Computed values

* Si substituting for Co at the asymmetric 61.9° grain boundary (1 -5 5)/(-7 -1 1) (Σ17) in fluorite CoSi2, minimum-energy configuration among those tested, 7.93 antisite atoms/nm²: PBEsol + Landauer transport (remark: the same calculation in r2SCAN missed its lab check on pure metals' clean boundaries; a lower structure may exist; may depend on the cell's size; may not be converged) area-normalized resistance 2.66 fΩ m², mean reflection coefficient for electrons arriving from the (1 -5 5) grain 68.2 %, mean reflection coefficient for electrons arriving from the (-7 -1 1) grain 68.0 %, area-normalised Landauer conductance, G/A 0.2563 ×10¹⁵ S/m²
* reaction SiCl2SiCl3* → SiCl3* + SiCl2* on Si-terminated tetragonal MoSi2(112) precovered with 7.3 N per nm², surface cell area 1.24 nm²: rev-vdW-DF2 (remark: this method missed its lab check on clean surfaces' barriers; the surface itself rearranges; the layer has a lower arrangement that the search missed; may include a further rebuilding of the surface; a lower path, on which other bonds change too, may exist) activation barrier relative to the adsorbed reactant 1.42 eV
* face-centered cubic Ag, structure optimized with r2SCAN: PBEsol average Fermi velocity 14.3 ×10⁵ m/s
* reaction WOCl4(g) + 5 SiH2I2(g) → WSi2(s) + 2 SiCl2(g) + SiO(g) + 10 HI(g): ωB97M-V with measured sublimation enthalpies and rev-vdW-DF2's formation energy of the solid (remark: this method missed its lab check) reaction enthalpy at 298 K 6.17 eV
* N occupying the oxygen site in amorphous 4:2:3 In-Ga-Zn oxide, O site, original bond lengths Ga–O 1.82 Å, Zn–O 1.97 and 2.02 Å, In–O 2.26 Å: HISS (remark: a learned potential made the glass; not checked against measurements, and a related check on crystals missed; one site in one model) energy of the oxygen vacancy filling reaction with half a molecule of N2 (defect charge 0 unfilled and -1 filled, Fermi level at the conduction band minimum, negative if favoured) -0.21 eV, energy of the oxygen vacancy filling reaction with half a molecule of N2 (defect charge +2 unfilled and -1 filled, Fermi level at the conduction band minimum, negative if favoured) -0.33 eV
* Cl2 on fluorinated β-Ga2O3(010) (2.9 terminal F and 8.7 bridging F per nm²), coverage 0.73 × 10¹⁴ cm⁻², molecular state: RPBE-D3//r2SCAN+rVV10 (remark: not checked against measurements; the surface is metastable, as it has a lower form) adsorption energy E_ads (negative = exothermic) -0.36 eV
* amorphous mixed oxide of indium, gallium and zinc in the atomic proportions 5:1:6, O atom (neighbours Zn at 1.96 Å (which has 4 O), Zn at 1.99 Å (4 O), Zn at 2.04 Å (4 O), Zn at 2.07 Å (4 O); 2.34 Å from the defect) at interstitial H (charge 0; as H on metal; nearest metals Zn at 1.7 Å, Zn at 2.0 Å, Zn at 2.5 Å, In at 2.6 Å and Zn at 3.0 Å): LAK on r2SCAN geometries (remark: a learned potential made the glass; the structure isn't a minimum in HSE06; this form is never the stable one in HSE06) oxygen-17 isotropic hyperfine coupling (HFC) -46.0 MHz, ¹⁷O hyperfine principal value (smallest in magnitude) -15.0 MHz, intermediate-magnitude principal value of the ¹⁷O hyperfine tensor -15.0 MHz, principal value of A(¹⁷O) with the largest magnitude -108 MHz
* F⁻-induced Si–Si bond scission in the silicon model cluster Si(SiH3)3–SiH3 in water, 1 M etchant, +3 explicit H2O, direct reaction, no adduct formed: PBE0-D3(BJ)/SMD//B3LYP-D4 (remark: this method missed its lab check) ΔG‡(25 °C, largest rise from reactants or any earlier minimum) 137.7 kJ/mol, lg(k/s⁻¹) per bond from Eyring theory at 25 °C and c(etchant) = 1 mol/L -11.3
* vacant O site in amorphous InGaZnO4 (3 K/ps quench), S7 (168-atom structural model): HSE06 (remark: a learned potential made the glass; not checked against measurements) Em (long-range, from the deepest site), q = +2 1.35 eV
* germanium-doped wurtzite AlN (6.25% of the cation sites) with 2.08% compensating cation vacancies, zero stress, single Al44Ge3N48 SQS, homogeneous polarization switching via the nonpolar h-BN-like phase: HSE06 on r2SCAN+rVV10 geometries (remark: not checked against measurements) polarization switching barrier 224.5 meV per formula unit
* C49 TiSi2 (space group Cmcm): r2SCAN length of lattice vector a 3.527 angstrom, unit cell dimension b 13.5142 angstrom, unit-cell parameter c 3.565 angstrom; vs observed: TiSi2 (Cmcm): a = 3.55, b = 13.49, c = 3.55 Å (film, X-ray diffraction, on the paper's own axes)
* anatase TiO2 (space group I41/amd), Fe on Ti's site, charge -2, spin 2, about D2d symmetry, nucleus: Ti with 6 O at 1.83 to 2.00 Å, 3.75 Å from the atom with the most spin, mean of 4 alike: HSE06 (remark: not checked against measurements) quadrupole coupling constant eQV_zz/h for titanium-47 -25.1 MHz, EFG asymmetry (Vxx − Vyy)/Vzz 0.34
* alpha-Al2O3 (space group R-3c), interstitial Cu, charge +3, spin 1, about S6 symmetry, nucleus: Cu with 6 O at 1.92 Å, part of the defect and with the most spin: HSE06 (remark: not checked against measurements) ⁶³Cu quadrupole coupling constant CQ -0.14 MHz
* HfCp2Me2 adsorbed on Si(100)-(2×1), with one OH and one H on each dimer, and every OH on the same side of the row, coverage 0.85 × 10¹⁴ cm⁻², molecular state: r2SCAN+rVV10 net QTAIM charge of the adsorbate 0.02 e, adsorption-induced vacuum level shift -0.06 eV
* Si-Si bond-breaking attack of HF2⁻(aq) on the SiH2(OH)-SiH(SiH3)2 cluster model of silicon, 3 added explicit waters, c(etchant) = 1 mol/L, along the associative path: ωB97M-V/SMD//B3LYP-D4 (remark: this method missed its lab check) Gibbs free energy of the reactant complex relative to the separated reactants at 25 °C 18.9 kJ/mol, Gibbs energy of activation Δ‡G for TS1 measured from the isolated reactants (formation of the Si-F bond, 25 °C) 49.7 kJ/mol, Gibbs energy change from the separated reactants to the first intermediate (adduct) at 25 °C 29.0 kJ/mol, G(TS2) − G(separated reactants) for the Si–Si bond-breaking step at 25 °C 39.2 kJ/mol, ΔG of the second intermediate vs. separated reactants (bond broken, new group bound to the center, 25 °C) 33.1 kJ/mol, free energy of the H-transfer transition state TS3 relative to the isolated reactants at 25 °C 36.7 kJ/mol
* gas-phase dissociation AlMe(OSiH3) → Al(OSiH3) + CH3: ωB97M-V//ωB97X-D3(BJ) (remark: not checked against measurements) bond dissociation energy at 0 K 1.25 eV